First-principles data

[HSEsol] orthorhombic Mo2BC (space group Cmcm): formation enthalpy = -0.32 eV per atom
[rev-vdW-DF2] MnNi (space group P4/mmm): formation enthalpy = -0.17 eV per atom
[revTPSS] orthorhombic Ba3Er2P4S16 (space group Pbcn): formation enthalpy = -1.25 eV per atom
[r2SCAN] Ti5Ge3 (space group P63/mcm): formation enthalpy = -0.75 eV per atom [lab value: formation enthalpy -558.4 kJ/mol (powder, 298 K, Knudsen effusion mass spectrometry)]
[rVV10] triclinic Tl4Nb2S11 (space group P-1): formation enthalpy = -0.59 eV per atom
[PBE+D3] strontium hexaferrite (SrFe12O19) (remark: D3 may have made this false): formation enthalpy = -1.41 eV per atom
[r²SCAN+D4] CaMn2O4 marokite: formation enthalpy = -2.54 eV per atom
[B3LYP] δ-WC: formation enthalpy = -0.08 eV per atom [lab value: formation enthalpy -41 kJ/mol (simple hexagonal metal sublattice, 298 K)]